Co₅Cu₃O₈ (C2/m, no. 12) was studied in PBE+U, where its net magnetization equals 0.12 μB/atom.

PdSe₂Ti₆ (P6̄2m, no. 189) was studied in HSE06 hybrid DFT (remark: without LO-TO splitting), where its ω_max(Γ) equals 318 cm⁻¹.

Within DFT (PBEsol), Ba₃Ni (Cmmm, no. 65) is found to have a density of states within about 0.2 eV of the Fermi energy of 0.754 states/eV per atom and a ⟨vF⟩ of 3.052 10⁵ m/s.

As₂Co₂Lu (I4/mmm, no. 139) was studied in SevenNet-l3i5 (machine-learned potential) (remark: without LO-TO splitting), where its ω_max(Γ) equals 292 cm⁻¹.

Within MACE-MPA-0 (machine-learned potential), As₂Hf₆Si (P3, no. 143) is found to have a bulk modulus B0 of 154 GPa.

Al₃MoTi₂ (Cmmm, no. 65) was studied in EAM (force field), where its average volume per atom equals 17.5 Å^3/atom.

Within r2SCAN meta-GGA, La₆PSb₃Se₂ (C2/m, no. 12) is found to have a bulk modulus B0 of 63 GPa.

Cr₃IrN (Pm3̄m, no. 221) was studied in r2SCAN-L (remark: doubtful), where its average volume per atom equals 11.1 Å^3/atom.

CdCu₄S₄Se₄Si₂Zn (P1, no. 1) was studied in r2SCAN meta-GGA, where its electron band mass equals 0.18 m₀.

Co₂Cr (Cmcm, no. 63) (+2% (001) biaxial strain, out-of-plane dimension fixed) was studied in MEAM (force field), where its E_strain equals 11.54 meV/atom and its average in-plane normal stress (+ tensile, − compressive) equals 7.955 GPa.

HfIn₂Pd₁₂Zr (I4/mmm, no. 139) was studied in r2SCAN meta-GGA, where its average volume per atom equals 15.9 Å^3/atom.

Within SevenNet-0 (machine-learned potential), CeGa₃Ir (I4mm, no. 107) (remark: doubtful: it relaxed to a cell whose proportions differ from the given one's by over 8%) is found to have a bulk modulus B0 of 93 GPa.

CrTe2 (Pnnm) was studied in HSE06 hybrid DFT (remark: not the ground state), where its net magnetization equals 0.00 μB/atom. Experimentally, CrTe2 (P-3m1) has a saturation moment per atom of 0.7 μB (magnetisation).

In2ZnSiO4 (C2/m) (+4.5% biaxial strain in the (001) plane, other dimensions held) was studied in r2SCAN meta-GGA, where its density of states within about 0.2 eV of the Fermi energy equals 0.044 states/eV per atom, its E_strain equals 52.39 meV/atom and its average in-plane normal stress (+ tensile, − compressive) equals 13.73 GPa.

Within PET-MAD-S 1.6+D3(BJ) (machine-learned potential), zinc sulfide (ZnS) (P6₃mc, no. 186) (at p = 7.5 GPa) is found to have an average volume per atom of 17.8 Å^3/atom. As measured, ZnS (16-layer polytype, P63mc) at ambient pressure has a volume of 19.78 Å³/atom (diffraction).

CoIr₂Y₂ (Immm, no. 71) (at p = 5 GPa) was studied in DFT (PBEsol), where its net magnetization equals 0.20 μB/atom.

Within TPSSh, Na2CdPbO4 (P2/m) is found to have a computed lowest direct band-gap energy E_dir of 1.522 eV.

F₄MgPb (Cmcm, no. 63) was studied in rev-vdW-DF2 (remark: doubtful: it includes the strain energy of another functional's geometry), where its enthalpy of formation equals -3.07 eV/atom.

CGa₂V₆ (I4/mmm, no. 139) (under biaxial strain of -0.75% in the (100) plane) was studied in PET-MAD-S 1.6 (machine-learned potential), where its average volume per atom equals 12.7 Å^3/atom.

Pt2FeNi (Imm2) was studied in r2SCAN meta-GGA, where its computed energy gap equals 0.00 eV.

CeCu₂Si₂ (I4/mmm, no. 139) (at p = 8 GPa) was studied in r2SCAN meta-GGA, where its a-axis lattice constant equals 3.988 angstrom, its unit cell dimension c equals 9.576 angstrom, its mass per unit volume equals 7.053 g cm⁻³, its mean nearest-neighbor separation equals 2.474 angstrom, its shortest Cu–X distance (X in the first shell) equals 2.346 angstrom and its maximum first-shell bond length around copper equals 2.346 angstrom. Experiment gives CeCu2Si2 (ThCr2Si2 type, I4/mmm) at ambient pressure a = 4.1, c = 9.94 Å.

BaGaIrTi (F4̄3m, no. 216) was studied in HSE06 hybrid DFT, where its computed energy gap equals 0.41 eV.

CoCuTi (Cmcm, no. 63) was studied in DFT (PBEsol), where its density of states within about 0.2 eV of the Fermi energy equals 0.429 states/eV per atom.

Within DFT (PBEsol), HLuSe (P6̄m2, no. 187) is found to have an absorption edge at α = 10 μm⁻¹ of 2.867 eV, a reflectance R at λ = 589 nm of 31.38 %, a real refractive index (589 nm) of 3.529, a k at 589 nm of 0.239, a real refractive index (193 nm) of 2.003 and a k at 193 nm of 2.441.